Calculated properties

Calculations on chlorine on the tellurium site (3-fold site) in rhombohedral Fe₃Te₄ in #148 (substitution level 1/16) with HSE06 (remark: doubtful: the cells may be in different spin or electronic states, so their differences needn't come from the stated change) yield a net spin magnetic moment per cell of 29.67 μB and a largest atomic spin magnetic moment of 3.028 μB.

With PBEsol, we obtain for the orthorhombic HgCaSrAs₂(110) surface in #36 (film thickness 12.7 Å) an E_vac − E_VBM of 3.15 eV.

With HISS+SOC, we obtain for the cubic cesium hexafluorotitanate(110) surface in #225 (film thickness 9.5 Å) (remark: doubtful: it includes the strain energy of another functional's geometry) a surface formation energy of 0.12 J m-2.

Calculations on chlorine on the oxygen site in tetragonal Zn₂OS in #122 (substitution level 1/10) with MS0 yield a theoretical largest gap near EF of 1.645 eV and a theoretical E_LUMO − E_HOMO of 0.000 eV. When ZnO0.5S0.5 (alloy) is measured, the band gap is 2.6 eV (films by pulsed laser deposition and ALD).

With r2SCAN, we obtain for orthorhombic Ga₄CoCa in #51 a length of lattice vector a of 7.648 Å, a b lattice parameter of 3.918 Å and a c-axis length of 6.793 Å.

With HISS, we obtain for copper on the palladium site in tetragonal RuPdCaGe₂ in #119 (substitution level 1/5) a density of states within about 0.4 eV of the Fermi energy of 0.265 states/eV per atom.

With HSE06, we obtain for triclinic Ba₂Zn₂PBiO in #1 a theoretical bandgap of 0.80 eV.

With HSE06, we obtain for the tetragonal ZnCo₂Si(110) surface in #123 (film thickness 11.4 Å) (remark: doubtful: it includes the strain energy of another functional's geometry) a surface formation energy of 1.98 J m-2.

Calculations on the hexagonal BiSn₂Cu₃(101̄0) surface in #194 (film thickness 3.6 Å) with PBEsol yield a density of states within about 0.2 eV of the Fermi energy of 0.522 states/eV per atom.

Calculations on the tetragonal CuAgScY(110) surface in #99 (film thickness 7.2 Å) with r²SCAN+SOC yield a work function Φ of 3.34 eV.

With r2SCAN, we obtain for orthorhombic In₂Ni in #70 a density of states within about 0.4 eV of the Fermi energy of 0.425 states/eV per atom.

With HISS, we obtain for the (010) surface of NiAgIn2 in Imm2 (4.3 Å film) (remark: doubtful: the cells may differ in a second way, such as a distortion that only some of them made, so their differences needn't come from the stated change) a work function Φ of 4.06 eV.

With PBEsol, we obtain for tetragonal SnZr₈ in #139 (remark: without LO-TO splitting) a highest-frequency Γ mode without LO–TO splitting of 182 cm-1.

Calculations on tetragonal Cu₇Ag₃ in #123 with vdW-DF2 yield a density of states within about 0.2 eV of the Fermi energy of 0.293 states/eV per atom.

With r2SCAN, we obtain for Mg2Cd2PdPtCu6 in R3m a density of states within about 0.4 eV of the Fermi energy of 0.292 states/eV per atom and an E_mix (ref. Mg₄PdPtCu₆ and Cd₄PdPtCu₆, both R3̄m) of -13.10 meV/atom.

Calculations on monoclinic Pt₂Se₃Te in #12 with LDA yield a theoretical bandgap of 0.00 eV.

With r²SCAN+D3(BJ), we obtain for tungsten on the hafnium site in hexagonal ZrHfN₂ in #187 (substitution level 1/9) a density of states within about 0.4 eV of the Fermi energy of 0.267 states/eV per atom.

With TASK, we obtain for the (010) surface of Mn3ReO6 in P21/c (10.5 Å film) (remark: not the ground state; doubtful) an E_vac − E_VBM of 4.78 eV.

With HISS+SOC, we obtain for the triclinic Tl₄HgS₂(100) surface in #2 (film thickness 3.9 Å) (remark: doubtful: it includes the strain energy of another functional's geometry) a surface formation energy of 0.16 J m-2.

Calculations on tetragonal CrLiKO₄ in #82 with HLE16 (remark: doubtful) yield a directionally averaged hole effective mass (harmonic mean) of 8.404 m₀.

With r²SCAN+SOC, we obtain for the tetragonal YLa₄Mg₅(110) surface in #123 (film thickness 11.0 Å) a work function Φ of 3.16 eV.

Calculations on Al2Ge2O7 in C2/c with r2SCAN yield a V/N of 11.5 A^3/atom. As measured, it has a volume of 11.39 Å³/atom (diffraction).

With PBEsol, we obtain for monoclinic Sn₂AgAu in #11 (remark: without LO-TO splitting) a highest-frequency Γ mode without LO–TO splitting of 139 cm-1.

Calculations on the (10-10) surface of Nb2RuAl3 in P63/mmc (8.9 Å film) with MGGAC yield a density of states within about 0.2 eV of the Fermi energy of 0.573 states/eV per atom.